cubic YOF (space group F-43m) was studied in a calculation of Ce³⁺'s light (PBEsol ΔSCF and a learned potential's force constants), where its width of each of the two Ce³⁺ emission bands at 300 K equals 182 meV. KYSiS4 (space group P21) was studied in a calculation of Ce³⁺'s light (PBEsol ΔSCF and a learned potential's force constants), where its width of each of the two Ce³⁺ emission bands at 300 K equals 233 meV. CaP2O4F4 (space group C2/c) was studied in a calculation of Ce³⁺'s light (PBEsol ΔSCF and a learned potential's force constants), where its width of each of the two Ce³⁺ emission bands at 300 K equals 201 meV. CaF2 (space group Fm-3m) was studied in a calculation of Ce³⁺'s light (PBEsol ΔSCF and a learned potential's force constants), where its width of each of the two Ce³⁺ emission bands at 300 K equals 124 meV. YF3 (space group P63/m) was studied in a calculation of Ce³⁺'s light (PBEsol ΔSCF and a learned potential's force constants), where its width of each of the two Ce³⁺ emission bands at 300 K equals 345 meV. MgYSi4N7 (space group P63) was studied in a calculation of Ce³⁺'s light (PBEsol ΔSCF and a learned potential's force constants), where its width of each of the two Ce³⁺ emission bands at 300 K equals 386 meV.